Within HSE06, rutile cobalt difluoride is found to have a theoretical E$_{gap}$ of 5.02 eV. Mg2CdZn5Se8 (space group R3m) (-3% biaxial strain in the (0001) plane, other dimensions held) was studied in PBEsol, where its harmonic average of the effective mass of holes over crystal directions equals 0.429 m₀, its total energy per atom referenced to zero strain equals 19.01 meV per atom and its average in-plane stress (σ$_{xx}$ + σ$_{yy}$)/2 (tensile > 0) equals -4.460 GPa. Experiment gives Co (P63/mmc) a saturation moment per atom of 1.72 μB (extrapolated to 0 K). Within PW91, hcp Co (space group P63/mmc) is found to have a net magnetic moment μ of 1.56 μB/atom. Within PBEsol, Gd$_{2}$Mo$_{2}$O$_{7}$ (space group Fd$\bar{3}$m, no. 227) (+1% uniaxial strain along [001]) is found to have a volumetric mass density of 7.508 g cm⁻³, an average nearest-neighbor distance ⟨d$_{NN}$⟩ of 2.078 Å, a minimum first-shell distance around Mo of 2.020 Å, a maximum first-shell bond length around molybdenum of 2.022 Å and a mean lateral strain ε$_{lat}$ of -0.295 %. Within LDA, CuAl$_{5}$Se$_{8}$ (space group F$\bar{4}$3m, no. 216) is found to have a V/N of 20.2 Å^3/atom. Within r2SCAN, CdMg (space group P-6m2) (remark: doubtful) is found to have an average band velocity magnitude at E$_{F}$ of 11.36 10⁵ m/s. Within HSE06@PBE, GeSi$_{2}$N$_{4}$ (space group Pm, no. 6) (+1.6% uniaxial strain along [001]) is found to have a theoretical minimum direct band gap of 5.269 eV. InAuS (space group Cmme, no. 67) was studied in SevenNet-0 (machine-learned potential), where its formation energy per atom equals -0.11 eV/atom. Within LDA, InAl$_{2}$P$_{2}$As (space group P3m1, no. 156) is found to have a formation energy per atom of -0.43 eV/atom. Within PBE+U, Ge$_{2}$Mn$_{3}$O$_{8}$ (space group P2$_{1}$/c, no. 14) is found to have a largest local magnetic moment (spin contribution) of 4.600 μB. Experiment gives unstrained Ge3Bi2Te6 (R3m) a volume of 28.37 Å³/atom (diffraction). Within LDA, Ge3Bi2Te6 (space group R3m) (-0.5% biaxial strain in the (0001) plane) is found to have a V/N of 29.0 Å^3/atom. Within PBE, LiFe6Si4 (space group R-3m) is found to have a net magnetic moment μ of 0.00 μB/atom. Within GFN1-xTB (tight binding), wurtzite SiGe (space group P63mc) (-2.25% uniaxial strain along [1-100], other dimensions held) is found to have a total energy per atom referenced to zero strain of 5.104 meV per atom and a tension-positive uniaxial stress of -3.201 GPa. Be2RuPt (space group P4/mmm) (at 2 GPa) was studied in vdW-DF-cx, where its theoretical E$_{gap}$ equals 0.00 eV. TiRuTe (space group F$\bar{4}$3m, no. 216) (+1.5% biaxial strain in the (111) plane) was studied in PET-OMAD-S (machine-learned potential), where its total energy per atom referenced to zero strain equals 3.256 meV per atom and its average in-plane stress (σ$_{xx}$ + σ$_{yy}$)/2 (tensile > 0) equals 2.200 GPa. Measurements on SiO2 (P3121) find a volume of 12.56 Å³/atom (diffraction). Within PBE+D3(BJ), alpha-quartz silicon dioxide is found to have a V/N of 12.6 Å^3/atom. Within PBE, diamond (carbon) (-1.5% biaxial strain in the (111) plane) is found to have a total energy per atom referenced to zero strain of 10.49 meV per atom and an average in-plane stress (σ$_{xx}$ + σ$_{yy}$)/2 (tensile > 0) of -19.84 GPa. RbPbI$_{2}$Br (space group Pmmm, no. 47) (at 8 GPa) was studied in SCAN, where its harmonic average of the effective mass of holes over crystal directions equals 0.179 m₀. Within PBE, HfSnO$_{4}$ (space group Cmmm, no. 65) (-1% uniaxial strain along [001]) is found to have a total energy per atom referenced to zero strain of 1.393 meV per atom and a tension-positive uniaxial stress of -3.403 GPa. Within revPBE, In$_{3}$NPAs (space group P3m1, no. 156) is found to have an electronic density of states near the Fermi level (within about 0.2 eV) of 0.117 states/eV per atom. CoPdPt (space group P3m1, no. 156) (on the lattice of CoPdNi) was studied in PBE, where its net magnetic moment μ equals 0.83 μB/atom. Within PBEsol, TaNbMo2 (space group P2/m) (+3.6% uniaxial strain along [100], other dimensions held) is found to have a theoretical E$_{gap}$ of 0.00 eV. Sn2Pt2S7Se (space group Cm) (-3% uniaxial strain along [010]) was studied in PBE, where its a-axis length equals 12.77 Å, its b-axis lattice constant equals 7.069 Å, its lattice parameter c equals 7.454 Å, its volumetric mass density equals 5.600 g cm⁻³, its average nearest-neighbor distance ⟨d$_{NN}$⟩ equals 2.441 Å and its minimum first-shell distance around Sn equals 2.579 Å. HfSi5Ge6 (space group P-4m2) was studied in PBEsol, where its volumetric mass density equals 4.649 g cm⁻³, its average nearest-neighbor distance ⟨d$_{NN}$⟩ equals 2.424 Å, its a-axis length equals 3.939 Å, its lattice parameter c equals 17.37 Å and its mean Hf-site bond distance (CN = 4) equals 2.634 Å.